Computed values

1. CrRu15AlGe15 (space group R3): r2SCAN E_f -0.28 eV atom⁻¹
2. Li7CuCl8 (space group Fm-3m): derived from HSE06, and from the study of self-trapping (r²SCAN, with the carrier's self-interaction removed) calculated Eg − STH level depth 2.91 eV
3. La2Pd2Al (space group Immm): r2SCAN average volume per atom 23.3 Å^3/atom
4. MgGa3As3Te (space group R3m): HSE06 calculated VBM–CBM gap 1.12 eV
5. HgGa4As4Se (0001) surface (space group R3m): r²SCAN+rVV10 (remark: may be polar) E_surf 0.81 J/m^2
6. MoO3 (space group P212121): HSE06 calculated VBM–CBM gap 3.84 eV [experiment: MoO3 (orthorhombic alpha-MoO3, Pnma): band gap = 3.2 eV]
7. Y2Ti3O7S2 (space group Cmc21): HSE06 calculated E_gap with SO coupling 1.96 eV, formation energy with respect to competing phases 43 meV atom⁻¹
8. Ca2HgAl (space group Fm-3m): r2SCAN shear modulus 21 GPa, elastic modulus 54 GPa